PBEsol gives Mn2FePdNi2 (P3m1) a calculated band-gap energy of 0.00 eV.
Experiment gives unstrained SrSnO3 (perovskite, Pnma) an optical gap of 4.06 eV. RS-DDH gives orthorhombic SrSnO<sub>3</sub> (#62) (under +5.4% shear between [001] and [010]) a calculated band-gap energy of 4.32 eV.
PBE0 gives HgPb4S3Se2 (I4/mmm) a calculated band-gap energy of 1.52 eV.
r²SCAN gives 2H-LiTaS2 (P63/mmc) a calculated band-gap energy of 0.88 eV.
MS0 predicts that PbZn<sub>2</sub>S<sub>3</sub> (#156) has a calculated band-gap energy of 1.12 eV.
In the lab, ZnSe (F-43m) shows a band gap of 2.7 eV (p-type). HSE06 predicts that ZnSe (#186) (uniaxially strained by -1.6% along [11-20]) has a calculated band-gap energy of 2.46 eV.
HSE06+D3(BJ) gives NbSeS (#6) a calculated band-gap energy of 0.00 eV.
HSEsol predicts that AcCd2BiO6 (R3) (-3.6% biaxial strain in the (0001) plane, other dimensions held) has a calculated band-gap energy of 2.39 eV.
HSE06 predicts that Ti<sub>6</sub>P<sub>2</sub>O (#12) has a calculated band-gap energy of 0.00 eV.
r²SCAN gives ScTaMoIr (#216) a calculated band-gap energy of 0.00 eV.
HSE06 predicts that AlAsO<sub>4</sub> (#20) has a calculated band-gap energy of 6.20 eV.
Measurements on Zn2PN3 (Cmc21) find an optical gap of 3.7 eV (at an unstated temperature, by diffuse reflectance spectroscopy, on a powder). PBEsol gives Zn<sub>2</sub>PN<sub>3</sub> (#36) (biaxial ε<sub>∥</sub> = +1%, (001) plane) a calculated band-gap energy of 2.63 eV.
r2SCAN+D3(BJ) predicts that C12H16CdN2S8 (C2/m) has a calculated band-gap energy of 1.59 eV.
HSE06 predicts that ScPb<sub>2</sub>TaO<sub>6</sub> (#127) has a calculated band-gap energy of 2.86 eV.
DD-RSH-CAM predicts that C20H8N2S4 (P21/c) (at 0.5 GPa) has a calculated band-gap energy of 3.53 eV.
GW (G₀W₀@r2SCAN) predicts that C<sub>10</sub>H<sub>6</sub>Cl<sub>2</sub>N<sub>2</sub>S<sub>2</sub> (#2) (pressurized to 4 GPa) has a calculated band-gap energy of 3.71 eV.
PBEsol+D3+SOC gives Cu<sub>2</sub>SiP<sub>2</sub> (#122) a calculated band-gap energy of 0.00 eV.
HSE06+D3(BJ) gives KrF<sub>3</sub> (#14) a calculated band-gap energy of 4.90 eV.
HSE06 predicts that Rb2NiF5 (P4/mmm) (spins alternating (110) planes) has a calculated band-gap energy of 2.85 eV.
HSE06 predicts that Fe<sub>2</sub>Mn<sub>3</sub>Pd<sub>4</sub> (#12) (remark: not the ground state) has a calculated band-gap energy of 0.00 eV.
evGW@r2SCAN gives C<sub>5</sub>H<sub>3</sub>Cl<sub>2</sub>N (#42) a calculated band-gap energy of 7.17 eV.
HSE03 predicts that Fe<sub>3</sub>Pt<sub>4</sub>Cu (#123) has a calculated band-gap energy of 0.00 eV.
revPBE0 gives Tl<sub>3</sub>SeO<sub>3</sub>F<sub>3</sub> (#146) (at the lattice parameters of Tl<sub>3</sub>TeO<sub>3</sub>F<sub>3</sub>) a calculated band-gap energy of 3.87 eV.
HSE06+D3 predicts that SiNH<sub>6</sub>F (#160) (pressurized to 2 GPa) has a calculated band-gap energy of 6.57 eV.